First-principles data

According to r2SCAN, Mg₃ZnTe₄ (#215) has a shear modulus of 16 GPa and a Young's modulus of 41 GPa. According to r2SCAN, LiBeVO₄ (#82) has a density of 2.82 g/cm³, an energy above competing phases of 13 meV/atom and a cohesive energy of 5.70 eV/atom. According to DD-r2SCANH with spin-orbit coupling, BaCaBe₄N₄ (#125) has a calculated band gap of 3.29 eV. At the r2SCAN level, Zr3V2Si3C (P63/mcm) shows a density of 5.80 g/cm³, an energy above competing phases of 25 meV/atom, a cohesive energy of 6.20 eV/atom and a states at Fermi level of 0.31 per eV per atom. According to PET-MAD, on structures that it relaxed and DFT didn't, the (101) surface plane of potarite (PdHg) (remark: on (101), nearest to Pd) has a barrier to splitting gaseous H2O by a learned potential, which relaxed the structures of 1.26 eV, a barrier to splitting adsorbed H2O by a learned potential, which relaxed the structures of 1.48 eV, a transition-state energy for splitting H2O by a learned potential, which relaxed the structures of 1.26 eV and an energy of H2O's fragments side by side by a learned potential, which relaxed the structures of 0.73 eV. According to r2SCAN, Fe₆Ga₂N (311) (#225) has a surface energy of 1.68 J/m2. According to r2SCAN, Gd3Lu4ScH8O8 (P-4) has a shear modulus of 78 GPa and a Young's modulus of 196 GPa. According to r2SCAN, Bi₂Ti₂O₇ (#19) has a density of 7.27 g/cm³, an energy above competing phases of 19 meV/atom and a cohesive energy of 5.49 eV/atom. At the HSE06 with spin-orbit coupling level, CuVS3 (C2221) shows a calculated band gap of 1.23 eV. At the r2SCAN+rVV10 level, monoclinic TlGaSe₂ (#15) (no spin) shows a density of 6.44 g/cm³ and a cohesive energy of 3.36 eV/atom. When TlGaSe2 (C2/c) is measured, the density is 6.34 g/cm³ (single crystal, 293 K). At the r2SCAN level, the (211) surface of Co2TaAl (P4/mmm) shows a surface energy of 2.70 J/m2. At the r2SCAN+U level, CaNdNiTaO6 (Pc) (remark: 4f levels left out) shows a calculated band gap of 4.05 eV. At the r2SCAN+rVV10 level, Li₄Ag₅CuCd₄In₁₀S₂₄ (#81) shows a calculated band gap of 0.36 eV. According to r2SCAN+rVV10, KF (#194) has a density of 2.62 g/cm³, an energy above competing phases of 20 meV/atom and a cohesive energy of 3.85 eV/atom. Measurements on KF (Fm-3m) find a cohesive energy of 175.8 kcal/mol, or 3.812 eV per atom. Measurements on KF (carobbiite, Fm-3m) find a density of 2.48 g/cm³. According to r2SCAN+rVV10, RbAl₃SnAs₄ (#156) has a formation energy of -0.54 eV/atom. According to the study of adsorption in HSE06+D4 (starting from r2SCAN's structures), the (111) surface of L12 YPd3 (Pm-3m) has an adsorption energy of O by HSE06+D4 of 0.60 eV. According to HSE06, La₅Al₃Ti₃O₁₈ (#143) has a density of 5.95 g/cm³ and an energy above competing phases of 39 meV/atom. According to HSE06 with spin-orbit coupling where it matters, averaged at 300 K, over all directions, Cd3TeSe2 (Fdd2) has a mean hole mass in HSE06 of 0.66 mₑ. At the r2SCAN level, a hydrogen interstitial in Ta₇MoN₈ (#187) shows a binding energy of one added H atom of -1.47 eV, a volume that one added H atom takes up of 2.9 Å³ and a change of the cell's net moment with one H atom added of 0.00 μB. At the r2SCAN+rVV10 level, Bi₂In₃OF₁₃ (#2) shows a volume of 12.8 Å³/atom. At the r2SCAN level, GeMo₂O₆ (#60) shows a net magnetic moment of 0.00 μB/atom. At the r2SCAN level, a single oxygen impurity atom in HfTaC (#62) shows a heat of solution of O on C's site of -4.70 eV, a heat of solution of O on C's site at saturation of 0.95 eV and a change of volume by one atom of O on C's site of -2.9 Å³. According to r2SCAN, Cu₆Au₃Ge (#11) has a formation energy of 0.00 eV/atom. According to r2SCAN+U, LiNd5Cu2Ta(SO4)6(TeO3)6 (P1) has a formation energy of -2.06 eV/atom. According to r2SCAN, Ta₄Ag₃Al₄C₂ (#6) has a formation energy of -0.37 eV/atom. At the r2SCAN level, Al₂V₄O₉ (101̄4) (#165) shows a surface energy of 1.68 J/m2. At the r2SCAN+U level, Ba₂NiPtO₆ (#11) shows a density of 7.19 g/cm³ and an energy above competing phases of 6 meV/atom. According to r2SCAN, CsGaTe₂ (#140) has a bulk modulus of 18 GPa. According to r2SCAN, BaAl₄S₇ (#31) has a volume of 23.0 Å³/atom. In the lab, BaAl4S7 (Pmn21) shows a volume of 22.61 Å³/atom (293 K, diffraction). At the r2SCAN+rVV10 level, Sb2SeS2 (P21/m) shows a formation energy of -0.28 eV/atom. At the r2SCAN level, NaCaPt₆Cu₂B₂ (0001) (#191) shows a surface energy of 1.42 J/m2. According to r2SCANh, CuCd₁₆Ge₈Si₈P₃₁ (#1) has a density of 4.33 g/cm³.